At the r2SCAN+U level, the Sr3LaAl8Th4O24(11-23) surface (space group R32, no. 155) shows a surface energy of 1.29 J m⁻². At the DFT (r2SCAN) level, Sc4Zr5C6N2HF (space group R3m) shows a formation enthalpy of -1.41 eV atom⁻¹. At the r2SCAN+rVV10 level, the chalcopyrite ZnSiP2(100) surface (space group I-42d, no. 122) shows a surface energy of 1.28 J m⁻². According to RPBE, Zr5N6 (space group P-3m1, no. 164) (compare: mixture) has a volume V from the Hammer–Hansen–Nørskov functional (RPBE) of 12.59 Å³/atom and a formation energy computed using the RPBE functional of -1.369 eV atom⁻¹. At the r2SCAN+rVV10 level, Sn31MoSe32 (space group Cm, no. 8) shows a formation enthalpy of -0.44 eV atom⁻¹. According to DFT (r2SCAN), Sc8Al (space group Cmcm, no. 63) (remark: the magnetic order is undecided) has a highest magnetic moment on any atom of 0.38 μB, a volume magnetization μ0M of 0.05 T, a modulus of the electron spin polarization P(EF) of 35 % and an energy advantage of parallel spin alignment over the best alternative arrangement of -3 meV per magnetic atom. At the DFT (r2SCAN) level, Cs2Ba3Mo3Re2O20 (space group I-4, no. 82) shows a Wulff area fraction of the main facet family of 72 %, a particle flatness (Wulff model) of 5.68, a Wulff shape elongation of 1 and a formation energy of a 5 nm nanoparticle of -2.419 eV atom⁻¹. According to an optimally tuned hybrid (PBE-based, with a spin-orbit correction), Ca3BiI3 (space group P21/m) has an offset of the lowest direct gap above the band gap, calculated with the optimally tuned hybrid of 0.00 eV. At the hybrid DFT (HSE06) level, BiScO4 (space group P4/m, no. 83) shows a net spin moment of 0.00 μ_B/atom. At the derived from HSE06, and from the study of doping limits (r2SCAN, against HSE06's band edges) level, HgSc2HfS6 (space group Imma, no. 74) shows an energy difference between the n-type and p-type doping limits of 0.41 eV. At the DFT (r2SCAN) level, Ba2CeYTi2N6 (space group Cc) shows a V/N of 16.8 Å³/atom. At the DFT (r2SCAN) level, Ir2In2Sn (space group P63/mmc, no. 194) shows a crystallographic density Dx of 11.84 g/cm^3, an E_coh per atom of 4.59 eV atom⁻¹ and an electronic DOS g(EF) of 0.457 per eV per atom. At the r2SCAN+U level, Co2V2O7 (space group P21/c, no. 14) shows a shear modulus μ of 51 GPa and a Young's modulus E of 132 GPa. At the DFT (r2SCAN) level, the NiPt(100) surface (space group Fd-3m, no. 227) shows a work function of 5.13 eV. In experiments on Fe2O3 (R-3c), the mean surface energy is 1.35 J/m² (300 K). According to DFT (r2SCAN), the (10-14) surface of α-Fe2O3 (space group R-3c) has a surface energy of 1.43 J m⁻². At the DFT (r2SCAN) level, SnGe9 (space group P21, no. 4) shows a formation enthalpy of 0.03 eV atom⁻¹. At the DD-RSH-CAM level, Cs3LuH6 (space group P-1, no. 2) shows a theoretical DD-RSH-CAM band gap of 5.32 eV. At the DFT (r2SCAN) level, Ca2BiI (space group C2/c, no. 15) shows a net spin moment of 0.00 μ_B/atom. At the r2SCAN+D4 level, HfTe2 (space group P-3c1, no. 165) shows a sliding barrier ΔE_slide of 0.20 meV/Å^2 and a barrier height for layer gliding (at the higher-barrier gap where there are two) of 0.20 meV/Å^2. According to DFT (r2SCAN), Zr4CN3 (space group P63/mmc, no. 194) has a crystallographic density Dx of 7.07 g/cm^3, an energy relative to competing phases of 32 meV atom⁻¹, an E_coh per atom of 7.30 eV atom⁻¹ and an electronic DOS g(EF) of 0.29 per eV per atom. At the DFT (r2SCAN) level, the NdBN2(10-11) surface (space group R-3c, no. 167) shows a surface energy of 1.46 J m⁻². At the DFT (r2SCAN) level, TaNb4S4 (space group R3m, no. 160) shows a V/N of 15.9 Å³/atom. At the hybrid DFT (HSE06) level, Mn16TeSe15 (space group I-43m, no. 217) shows a net spin moment of 0.00 μ_B/atom. According to DFT (PBEsol), the (100) surface of TiVAl2 (space group I4/mmm) has a work function of 4.24 eV. Experiment gives BiCdO2Cl (P21/m) a volume of 18.65 Å³/atom (293 K, diffraction). At the r2SCAN+rVV10 level, BiCdO2Cl (space group P4mm, no. 99) shows a V/N of 20.0 Å³/atom. According to r2SCAN+rVV10, NiCoCrNbO6 (space group R3, no. 146) has a net spin moment of 0.40 μ_B/atom. At the r2SCAN+U level, MnV2O7 (space group Cc, no. 9) shows a theoretical smallest direct band-gap energy Eg,dir of 1.83 eV. At the r2SCAN+rVV10 level, PtTe2 (space group P-3m1) shows a shear modulus μ of 35 GPa and a Young's modulus E of 87 GPa. At the DFT (r2SCAN) level, CdAl3PbAs5 (space group P1, no. 1) shows a crystallographic density Dx of 5.07 g/cm^3, an energy relative to competing phases of 52 meV atom⁻¹ and an E_coh per atom of 3.28 eV atom⁻¹. At the DFT (r2SCAN) level, Na4Ga3Ge3O12(OH) (space group P63, no. 173) shows a V/N of 14.6 Å³/atom. At the r2SCAN+rVV10 level, the (001) surface of Ba2ZrSe2S2 (space group I4/mmm) (against: TiO2) shows an ionisation potential from a semi-local functional of 4.89 eV and a semilocal EA of 4.21 eV. At the r2SCAN+rVV10 level, Sc4Hf3S12 (space group C2/m) shows a bulk modulus B of 42 GPa.